DFT results

Formula; Space group; Case; Theory; Remark; Highest phonon wavenumber at q = 0 (without LO–TO splitting) [cm⁻¹]; measured
wurtzite lithium chloride; -; sheared by +3% between the [0001] and [11-20] axes; DFT (LDA); without LO-TO splitting; 378; LiCl (Fm-3m): highest zone-centre phonon = 201 cm⁻¹ (film, far-infrared transmission)
MoSeTe; P-3m1; -3.6% biaxial strain parallel to (0001), zero out-of-plane strain; PET-OMAD-S+D3(BJ) (machine-learned potential); without LO-TO splitting; 343; -
HfTiN2; P-6m2; -; SevenNet-0 (machine-learned potential); without LO-TO splitting; 643; -
SnSi11; C222; -; PET-OMat-S (machine-learned potential); without LO-TO splitting; 348; -
rock-salt indium monotelluride; -; at 1.5 GPa; DFT (PBE); without LO-TO splitting; 88; -
Ga3AlP4; P3m1; +2% uniaxial strain parallel to [0001]; DFT (PBEsol); without LO-TO splitting; 431; -
CsW2C6; Fd-3m; -; PET-MAD-S 1.6 (machine-learned potential); without LO-TO splitting; 937; -
La5In3; P63/mcm; -; DFT (PBE); without LO-TO splitting; 116; -
CsCl-type TiRu; -; -; DFT (r2SCAN); without LO-TO splitting; 228; -
NaLaAg10; P6/mmm; -; PET-OMat-S (machine-learned potential); without LO-TO splitting; 208; -
MgHgZn2Te4; P-4m2; -; MACE-MPA-0 (machine-learned potential); without LO-TO splitting; 256; -
L12 Au3Cu; -; under uniaxial strain of +2% in the [001] direction, other dimensions fixed; DFT (PBEsol); without LO-TO splitting; 160; -
cadmium manganite; I41/a; -; SevenNet-0 (machine-learned potential); "not the ground state; without LO-TO splitting"; 604; -
RbLiTe2; P63/mmc; at 1.5 GPa; DFT (PBEsol); without LO-TO splitting; 205; -
WMoO6; Pmm2; -; SevenNet-l3i5 (machine-learned potential); without LO-TO splitting; 925; -
hexagonal diamond Si; P63/mmc; +3.6% biaxial strain in the (0001) plane, other dimensions held; SCC-DFTB (tight binding); without LO-TO splitting; 491; unstrained Si (4-layer polytype, P63/mmc): highest zone-centre phonon = 516 cm⁻¹ (powder, Raman at room temperature)
wurtzite indium nitride; P63mc; +0.5% (0001) biaxial strain; PBE+D3; without LO-TO splitting; 546; InN (F-43m): highest zone-centre phonon = 457 cm⁻¹ (film, Raman scattering)
InBSbAs; Pmm2; -; DFT (PBE); without LO-TO splitting; 602; -
Ge2ZrTiO6; I4mm; -; r2SCAN+rVV10; without LO-TO splitting; 864; -
tantalum disulfide; -; sheet; DFT (PBEsol); without LO-TO splitting; 393; -
antifluorite lithium oxide; -; -; DFT (PBE); without LO-TO splitting; 528; highest zone-centre phonon = 520 cm⁻¹ (antifluorite, powder, Raman spectroscopy)
Al2ScLuO6; P3m1; -; SevenNet-l3i5 (machine-learned potential); without LO-TO splitting; 851; -
Ag2CuIn; Pmn21; -; PET-OMAD-S (machine-learned potential); without LO-TO splitting; 184; -
H2SiMoO6; R-3; -; SevenNet-l3i5 (machine-learned potential); without LO-TO splitting; 1358; -